First-principles data

cubic perovskite PTO, at 7.5 gigapascals; DFT-PBE; lowest optical phonon at the zone centre (negative if imaginary) -130.8 cm⁻¹
W₂RuAl₅ (P4/mmm), under +3.38% shear between [100] and [001]; MACE-MPA-0 (machine-learned potential); shear stress 2.671 GPa
InGaPSb (R3m), under +6.75% shear between [0001] and [1-100]; PW91; computed band gap 0.00 eV
NbWS₄, isolated sheet; DFT-PBEsol; density of states within about 0.2 eV of the Fermi level 0.447 states/eV per atom
KMgYN₂ (P-4m2), at 3 gigapascals; DFT-PBEsol; lattice constant a 4.053 Å; lattice constant c 6.027 Å; density 3.024 g/cm³; mean distance to the nearest neighbour 2.358 Å; shortest distance from Mg to its first shell of neighbours 2.214 Å; longest distance from Mg to its first shell of neighbours 2.214 Å
ScYLu₂O₆ (R32), at 3 gigapascals; DFT-PBEsol; change in volume -2.046 %
KYIn₂Sb₂ (Pmm2), at 3 gigapascals; PET-MAD-S 1.6 (machine-learned potential) (remark: doubtful: it relaxed to a cell whose proportions differ from the given one's by over 8%); volume 27.3 Å³ per atom
ordered Ba₀.₅Sr₀.₅O₂ (I422); DFT-PBE; computed band gap 2.46 eV
HfTiNb₂N₄ (Pmm2), under biaxial strain of -0.75% in the (001) plane; DFT-PBEsol; lattice constant a 3.058 Å; lattice constant b 4.339 Å; lattice constant c 6.241 Å; density 9.387 g/cm³; mean distance to the nearest neighbour 2.152 Å; shortest distance from Nb to its first shell of neighbours 2.171 Å
B2 YCu; WC; density of states within about 0.2 eV of the Fermi level 0.578 states/eV per atom; mean Fermi velocity 5.892 10⁵ m/s; Drude plasma energy (mean over directions) 5.268 eV; resistivity times mean free path, ρλ (mean over directions) 11.04 10⁻¹⁶ Ω m²
ordered NiGe₀.₅Si₀.₅ (P2₁/m), ε_[100] = +2.4%, uniaxial; CHGNet 0.3.0 (machine-learned potential); energy relative to the unstrained cell 1.297 meV/atom; uniaxial stress, positive in tension 1.364 GPa
InSc₂AlN₄ (P-4m2), ε_[100] = -2.25%, uniaxial; MACE-MPA-0 (machine-learned potential); energy relative to the unstrained cell 3.300 meV/atom; uniaxial stress, positive in tension -3.446 GPa
LaMnZn₂ (P4/mmm), alternating spin-up and spin-down (110) planes; PW91; net moment 0.00 μB per atom
IrNi3Si4 (Cc), +0.8% uniaxial strain along [001]; GFN1-xTB (tight binding); volume 14.3 Å³ per atom
PbBPF₁₀ (P-62m); PW91; mean electron mass 1.26 electron masses
Ag₂In₂Bi (Cm); DFT-PBEsol; volume 22.6 Å³ per atom
cubic SrSnO3 (Pm-3m); DFT (r2SCAN); computed band gap 2.22 eV [experimental value: SrSnO3 (Pnma): band gap 4.1 eV]
CaSrZr₂O₆ (P4/mmm); DFT-PBEsol (remark: doubtful); hole mass (harmonic mean over directions) 1.242 m_e
magnesium antimonate (Cmmm); hybrid DFT (HSE06); computed smallest direct gap 2.158 eV [experimental value: MgSb2O6 (P42/mnm): optical gap 4.3 eV (powder, optical)]
niobium phosphide (I4₁md); WC; lowest optical phonon at the zone centre (negative if imaginary) 186.3 cm⁻¹
TiC₃O₈ (C2); mBJ (remark: doubtful); mean electron mass 3.76 electron masses
WNbCSi (R3m); MACE-MPA-0 (machine-learned potential); volume 13.4 Å³ per atom
stannite CZTSe, under biaxial strain of -2.4% in the (110) plane; DFT-PBEsol; volume 22.1 Å³ per atom [experimental value: unstrained Cu2ZnSnSe4 (I-42m): volume 22.93 Å³/atom (diffraction)]
La₂PbTiO₆ (R-3); SevenNet-0 (machine-learned potential); volume 15.4 Å³ per atom
silicon (Ia-3), under biaxial strain of -1% in the (001) plane; SCC-DFTB (tight binding); volume 18.2 Å³ per atom [experimental value: unstrained Si (Ia-3): volume 18.26 Å³/atom (diffraction)]
Zn₃SSeTe (P3m1); DFT-PBE; lowest optical phonon at the zone centre (negative if imaginary) 38.73 cm⁻¹
NbMn₂Al (Fm-3m); DFT-PBE; net moment 0.50 μB per atom
WMo3Se8 (Pmm2); DFT (LDA); computed smallest direct gap 1.082 eV
MgCdZn₂O₄ (P3m1), under biaxial strain of +1.5% in the (0001) plane; HSE06@PBE; computed smallest direct gap 1.921 eV
hcp copper (P6₃/mmc); WC; density of states within about 0.2 eV of the Fermi level 0.325 states/eV per atom; mean Fermi velocity 9.642 10⁵ m/s
ordered Ir₂Ge₀.₅Si₀.₅ (P-6m2); MACE-MPA-0 (machine-learned potential) (remark: without LO-TO splitting); top optical phonon 281 cm⁻¹
ordered AlP₀.₅As₀.₅ (R3m), under biaxial strain of -1.2% in the (11-20) plane; DFT-PBEsol; energy relative to the unstrained cell 3.217 meV/atom; mean in-plane stress, positive in tension -1.952 GPa